Computed values

Formula & Space group & Case & Functional & Result & experiment \\
\hline
Cu2NiAlO4 & P2/m, monoclinic & - & r2SCAN+U & rigidity modulus 63.4 GPa; Young's modulus E 169 GPa & - \\
LaAlF6 & R-3m, rhombohedral & - & HSE06 & calculated direct gap Eg^dir 8.69 eV; D_calc 5.01 g/cm³; formation energy with respect to competing phases 54 meV atom⁻¹ & - \\
CsTcH8 & Cc, monoclinic & compare: mixture & PBE & PBE-optimized volume 11.92 Å³ per atom; PBE formation energy -0.084 eV atom⁻¹ & - \\
BaCoO3 & C2/c, monoclinic & - & r2SCAN+U & net spin moment 0.00 Bohr magnetons per atom & - \\
Li4CoFe3O8 & Pm, monoclinic & - & r2SCAN+U & V/N 10.9 Å³ per atom & - \\
FePdPt & Imm2, orthorhombic & - & PBE & formation energy -0.16 eV atom⁻¹ & - \\
Li6Co3I14 & P-1, triclinic & - & r2SCAN+rVV10 & D_calc 4.01 g/cm³; cohesive energy per atom 2.72 eV atom⁻¹ & - \\
CuCl2 & P21/c, monoclinic & - & r²SCAN & V/N 20.0 Å³ per atom & CuCl2 (C2/m): volume = 21.92 Å³/atom (diffraction) \\
NaCrBr3 & P-1, triclinic & - & r2SCAN+rVV10 & maximum local magnetic moment 3.53 μB; magnetic polarization J 0.00 T; lowest energy among non-FM spin configurations, referenced to FM -1 meV per magnetic atom & - \\
MgSc2Se4 & Imma & - & r²SCAN & net spin moment 0.00 Bohr magnetons per atom & - \\
Cu2Mg3S4 & P-43m & - & HSE06 & calculated band gap 2.43 eV & - \\
Th3Pt3Bi4 & I-43d, cubic & - & HSE06 & calculated band gap 1.09 eV & - \\
Mg2NiH6 & I4/mmm & - & r²SCAN & formation energy -0.16 eV atom⁻¹ & - \\
Sb2Te2S & R-3m, rhombohedral & - & r2SCAN+D4 & D_calc 5.84 g/cm³; formation energy with respect to competing phases 3 meV atom⁻¹ & - \\
LiAgB2O4 & P21, monoclinic & - & r2SCAN+rVV10 & calculated band gap 2.17 eV & - \\
Na5V2N2F10 & P-1, triclinic & - & r2SCAN+U & D_calc 2.55 g/cm³; formation energy with respect to competing phases 110 meV atom⁻¹ & - \\
IrBi2 & P21/c & - & r²SCAN & D_calc 13.22 g/cm³; cohesive energy per atom 3.88 eV atom⁻¹; total DOS at the Fermi energy 0.354 per eV per atom & - \\
MnFeO2(OH)2 & Cc, monoclinic & element: Mn & PBEsol+U+V (U and V by linear response) & DFT+U+V bandgap Eg (PBEsol functional) 1.91 eV & - \\
Cs2BaI4 & Imma & no spin & PBE & formation energy -1.66 eV atom⁻¹ & - \\
α-GeSe & Pnma & - & rev-vdW-DF2 & D_calc 5.27 g/cm³; formation energy with respect to competing phases 20 meV atom⁻¹ & density = 5.6 g/cm³ \\
K5AlSe4 & P-42m, tetragonal & - & HSE06 & V/N 33.1 Å³ per atom & - \\
YIrGa2 & P63/mmc & - & r²SCAN & formation energy with respect to competing phases 49 meV atom⁻¹ & - \\
Cs3Ca3H2Br7 & P4/mmm & - & r2SCAN+rVV10 & D_calc 3.73 g/cm³; formation energy with respect to competing phases 39 meV atom⁻¹; cohesive energy per atom 3.48 eV atom⁻¹ & - \\
CsVCl3 & P63/mmc & - & r2SCAN+U & V/N 28.0 Å³ per atom & volume = 27.28 Å³/atom (diffraction) \\